Computed values

Crystal  Space group  System  Method  Remark  Result  lab value
AlB2-type MgB2(11-20)  -  4.6 Å slab  r2SCAN  -  computed band gap 0.00 eV  bulk MgB2 (P6/mmm): band gap 0 eV (a metal, no gap)
GeSiO4  #20  -  PBE+D3  doubtful: it includes the strain energy of another functional's geometry  formation energy -2.03 eV/atom  -
Cr2Te3  #148  neutral point defect V_{Cr} (7-fold site), supercell of 30 atoms  LDA  -  mean outward shift of the defect site's first shell of neighbours -0.047 Å; largest shift of a host atom 0.110 Å  -
GaAl3As3Sb(0 1 0)  #8  4.1 Å slab  PBE0@PBE  -  computed smallest direct gap 3.135 eV  -
TiTaSiGe(1 0 0)  #31  7.0 Å slab  revPBE  doubtful: it includes the strain energy of another functional's geometry  surface energy 1.50 J/m2  -
Zn4Te3S  #215  -  PBEsol  -  volume 25.6 Å³/atom  -
SrAg2AlSb  #107  point defect Ba_{Sr}, substitution level 1/5  LDA  -  lattice constant a 4.471 Å; lattice constant c 11.29 Å; mean distance from the doped site to its 16 nearest neighbours 3.531 Å; change in volume per atom 1.218 %  -
3C-SiC(1 1 0)  -  H-terminated 6.2 Å slab  r2SCAN  doubtful: it includes the strain energy of another functional's geometry  surface energy relative to the bulk and H2 molecules -0.067 J/m²  -
4H-Ge(0001)  -  H-terminated 19.7 Å slab  PBEsol  -  electron affinity 4.17 eV  -
YVAl6(1 0 0)  #107  6.0 Å slab  LDA  -  density of states within about 0.2 eV of the Fermi level 0.710 states/eV per atom  -
BaAgBi(11-20)  #194  7.4 Å slab  PBE  -  work function 3.62 eV  -
Nb2CN  #164  -  PBEsol  -  lattice constant a 3.010 Å; lattice constant c 5.420 Å; density 8.272 g/cm³; mean distance to the nearest neighbour 2.196 Å; shortest distance between two atoms 2.188 Å  -
SnGeSi4  P21  neutral Sn vacancy, 24-atom cell, from the pure elements  PBE  doubtful: it includes the strain energy of another functional's geometry  formation energy 2.96 eV  -
GaAlP2(11-20)  #156  7.8 Å slab  LDA  doubtful: it includes the strain energy of another functional's geometry  surface energy 0.94 J/m2  -
Ba2LaSbO6(0 1 0)  #12  9.1 Å slab  PBEsol  -  surface energy 1.27 J/m2  -
C54-TiSi2  -  -  revPBE  -  density of states within about 0.2 eV of the Fermi level 0.366 states/eV per atom  -
TiSiO4  P2  Al substituting for Ti (site 2 of 2), 1 in 6  PBE  -  lattice constant a 5.931 Å; lattice constant b 5.428 Å; lattice constant c 9.347 Å; mean distance from the doped site to its 4 nearest neighbours 1.756 Å; change in volume per atom 0.203 %  -
PdBr2  #166  two-dimensional crystal, 1L nanosheet  LDA (VWN)  -  density of states within about 0.2 eV of the Fermi level 2.064 states/eV per atom  -
Hf2ZrSe6  #12  two-dimensional crystal, N = 2 layers  HSE06@PBE  -  ionization energy 5.88 eV  -
Ti4PdPt3Ge4  #215  neutral point defect Pd_{Ge}, supercell of 24 atoms  r2SCAN  -  mean outward shift of the defect site's first shell of neighbours 0.093 Å; largest shift of a host atom 0.096 Å  -
BiIr2NbS8  #31  -  PBE+D3(BJ)  -  volume 19.9 Å³/atom  -
Zn2Cd2TeSe2S  #3  -  PBE+D3  doubtful: it includes the strain energy of another functional's geometry  energy of mixing from Zn4TeSe2S and Cd4TeSe2S in the P-42m structure 11.37 meV/atom  -
Ca2SnGe  #38  point defect In_{Sn}, doped with 12.5% indium  r2SCAN  -  density of states within about 0.4 eV of the Fermi level 0.361 states/eV per atom  -
rock salt ScN(0 0 1)  -  13.4 Å slab  PBEsol  -  mean distance to the nearest neighbour 2.191 Å; distance between the film's outermost nuclei 11.06 Å; shortest distance between two atoms 2.162 Å  -
Ga2AsSb  Pmc21  (010) surface, 21.9 Å film  PBE  -  electron affinity 4.40 eV  -
Ti2CoPtSi2  P21/m  -  PBEsol  -  lattice constant a 6.186 Å; lattice constant b 3.713 Å; lattice constant c 7.091 Å; density 8.280 g/cm³; mean distance to the nearest neighbour 2.385 Å; β of the conventional cell 90.85 °  -
Ga2Al3As4Sb  R3m  -  PET-OMat-S (machine-learned potential)  -  lowest optical phonon at the zone centre (negative if imaginary) 38.84 cm⁻¹  -
cubic Ag2O(1 1 1)  #224  10.9 Å slab  HSE06  -  computed band gap 1.50 eV  bulk Ag2O (Pn-3m): band gap 1.35 eV (approximate)
GeSi5N8  #6  -  HSE06  -  computed widest gap near the Fermi level 5.663 eV; computed gap between filled and empty levels 5.663 eV  -
Hf2ZrS6  #12  -  vdW-DF-C09  -  formation energy -1.85 eV/atom  -
Al5As2PSb2  C2  -  PBE  -  volume 25.4 Å³/atom  -
VNiSi  #216  neutral point defect Vac_{V}, 24-atom cell, μi = μi(pure element)  PET-OMat-S (machine-learned potential)  -  formation energy 0.58 eV  -